First-principles data

According to r2SCAN+rVV10, orthorhombic RbCu2I3 (Pnma, orthorhombic) has a ρ of 4.99 g/cm^3, an energy relative to the most stable decomposition products of 5 meV atom⁻¹ and an atomization energy per atom of 2.94 eV/atom.

According to r2SCAN+U, rhombohedral KCa6V4O17 (R-3m, rhombohedral) (remark: the magnetic order is undecided) has a magnetic moment per atom of 0.04 Bohr magnetons per atom.

At the HSE level, a neutral oxygen vacancy defect in trigonal Ag4Be8Si3O16 (P-3m1, trigonal) (O-rich chemical potentials) shows a formation energy of 4.51 eV.

At the r²SCAN level, ScCu24Al7 (Pm-3m) shows a ρ of 7.41 g/cm^3, an energy relative to the most stable decomposition products of 37 meV atom⁻¹, an atomization energy per atom of 4.01 eV/atom and an electronic density of states at the Fermi level N(E_F) of 0.35 per eV per atom.

At the r²SCAN level, cubic LiYMg6 (P-43m, cubic) shows a volume per atom of 23.9 A^3/atom.

At the GGA-PBEsol level, rhombohedral YTa3C4 (R-3m, rhombohedral) shows a formation enthalpy of -0.62 eV/atom.

At the HSE level, thortveitite-type indium pyrosilicate shows a calculated band gap of 4.72 eV.

At the r²SCAN level, the (10-14) surface of CaCdO2 (R-3m) shows a valence band maximum below the vacuum level of 4.64 eV.

According to r²SCAN, monoclinic Ce2ZrO6 (C2/c, monoclinic) has a bulk modulus B of 139 GPa.

According to r²SCAN, HfIrAs (P-62m) has a calculated band gap of 0.00 eV.

According to r2SCAN+rVV10, monoclinic Rh3Bi4 (C2/m, monoclinic) has a magnetic moment per atom of 0.00 Bohr magnetons per atom.

At the r2SCAN+U level, NaGdZn6Ni12O32 (Cm) shows a volume per atom of 10.0 A^3/atom.

According to r²SCAN, rhombohedral RuPt4 (R-3m, rhombohedral) has a ρ of 19.58 g/cm^3, an atomization energy per atom of 5.80 eV/atom and an electronic density of states at the Fermi level N(E_F) of 1.381 per eV per atom.

At the r²SCAN level, CaMgSnSiP4 (Pc) shows a bulk modulus B of 51 GPa.

According to r²SCAN, Mn2VAl (Fm-3m) has a volume per atom of 13.9 A^3/atom.

According to r²SCAN, rhombohedral Tl2Mg12Zn12Te13Se13(10-11) surface (R3, rhombohedral) has a surface energy per unit area of 0.41 J m⁻².

At the GW (G0W0 from r2SCAN) level, trigonal Ag14In6Ga7IrO28 (P-3, trigonal) (start: r²SCAN) shows a calculated band gap of 1.15 eV.

At the r²SCAN level, orthorhombic Mn3N4 (Pnma, orthorhombic) shows a highest magnetic moment on any atom of 2.59 Bohr magnetons, a magnetic polarization J of 0.00 T, a magnitude of the spin polarisation P at the Fermi energy of 0.00 % and a magnetic energy difference ΔE = E_other − E_FM (lowest-energy other order) of -94 meV per magnetic atom.

According to r²SCAN, interstitial Cu in ZnInSnN3 (Pnnm) (remark: may include the filling of a band) has a Cu binding energy (one added atom) of -1.85 eV.

At the vdW-DF3-opt2 level, BiGaSe3 (Ama2) shows a volume per atom of 29.0 A^3/atom.

According to r2SCAN+rVV10, monoclinic Nb4C3(13-1) surface (C2/c, monoclinic) has a workfunction of 3.52 eV.

According to r²SCAN, orthorhombic NbCoAl (Pnma, orthorhombic) has a modulus of elasticity in shear of 70 GPa and a Young's modulus E of 178 GPa.

According to r2SCAN+rVV10, In8As6Te3 (P31m) has a magnetic moment per atom of 0.00 Bohr magnetons per atom.

At the G0W0 from r2SCAN (with r2SCAN's spin-orbit coupling added) level, tetragonal HgZn3Te4 (I-42m, tetragonal) shows a calculated direct bandgap E_g,dir (G0W0 with SOC) of 1.52 eV and a lowest direct bandgap relative to the fundamental bandgap (one-shot GW with spin-orbit interaction) of 0.00 eV.

At the r²SCAN level, sanbornite (barium disilicate) shows a volume per atom of 15.1 A^3/atom. In the lab, it shows a volume of 15.05 Å³/atom (diffraction).

At the r2SCAN+rVV10 level, orthorhombic BaZn2O3 (Cmc2_1, orthorhombic) shows a modulus of elasticity in shear of 29 GPa and a Young's modulus E of 81 GPa.

At the r²SCAN level, orthorhombic Ni7Te4 (Immm, orthorhombic) (remark: the magnetic order is undecided) shows a magnetic moment per atom of 0.00 Bohr magnetons per atom.

According to r2SCAN+rVV10, orthorhombic RuOs2Te6 (Pbca, orthorhombic) has a volume per atom of 22.0 A^3/atom.

At the r2SCAN+U level, monoclinic Y11GaW12O48 (Cm, monoclinic) (remark: the magnetic order is undecided) shows a magnetic moment per atom of 0.00 Bohr magnetons per atom.

According to r²SCAN, orthorhombic Mn2NbGa (Cmcm, orthorhombic) has a highest magnetic moment on any atom of 3.45 Bohr magnetons, a magnetic polarization J of 0.00 T, a magnitude of the spin polarisation P at the Fermi energy of 0.00 % and a magnetic energy difference ΔE = E_other − E_FM (lowest-energy other order) of -12 meV per magnetic atom.

At the r2SCAN+rVV10 level, monoclinic In2Ge2O7 (indium digermanate) (P2_1/c, monoclinic) shows a calculated band gap of 2.66 eV. In the lab, In2Ge2O7 (C2/m) shows a band gap of 4.43 eV.

According to r²SCAN, triclinic NaZn6Mo16TcO56 (P1, triclinic) has a modulus of elasticity in shear of 13 GPa and a Young's modulus E of 30 GPa.